Simulation summary

rhombohedral gallium(III) nitride in R3m, at 5 GPa
functional: DFT-HSE06
calculated energy gap: 3.3 eV
experimental value: GaN (P63mc) at ambient pressure: band gap = 3.34 eV

tetragonal Fe2Al in I4/mcm
functional: HISS
calculated energy gap: 0.0 eV

monoclinic CaBiS2Br in C2/m
functional: r2SCAN+rVV10
calculated energy gap: 2.3 eV

Ba2SrS3 in P-3m1
functional: GW (G0W0@PBE)
calculated energy gap: 3.6 eV

trigonal ordered PtS0.5SeTe0.5 in P3m1
functional: optB88-vdW
calculated energy gap: 0.0 eV

hexagonal yttrium(III) oxide in P-3m1, +2.4% biaxial strain in the (0001) plane, other dimensions held
functional: DFT-PBEsol
calculated energy gap: 4.0 eV
experimental value: unstrained Y2O3 (Ia-3): band gap = 5.6 eV (approximate value)

orthorhombic TiTa2W in Immm
functional: DFT-r2SCAN
calculated energy gap: 0.0 eV

Mn6ZnGaSn4 in P6/mmm
functional: DFT-PBEsol
calculated energy gap: 0.0 eV

KNbS2 in P-6m2
functional: WC
calculated energy gap: 0.8 eV

orthorhombic ordered Sc0.25Al0.75N in Amm2, +1% biaxial strain in the (010) plane
functional: GW (G0W0@HSE06)
calculated energy gap: 4.5 eV

tetragonal YScZnAg in P4mm
functional: DFT (LDA)
calculated energy gap: 0.0 eV

rhombohedral ordered Cd0.6Zn0.4S0.6Se0.4 in R3m
functional: DFT-HSE06
calculated energy gap: 2.2 eV

monoclinic Mg3Zn3GeS8 in C2/m
functional: DFT-PBEsol
remark: doubtful: the gap is so narrow that the bands may be crossed or inverted
calculated energy gap: 0.1 eV

rhombohedral CoIr3Sb4Te4 in R3, +2.4% biaxial strain in the (0001) plane
functional: DFT-HSE06
calculated energy gap: 1.1 eV

orthorhombic ordered InP0.8Sb0.2 in Imm2
functional: DFT (LDA)
calculated energy gap: 0.0 eV

Sn2Se3 in R-3m, on the lattice of Sn2Te3
functional: rVV10
calculated energy gap: 0.0 eV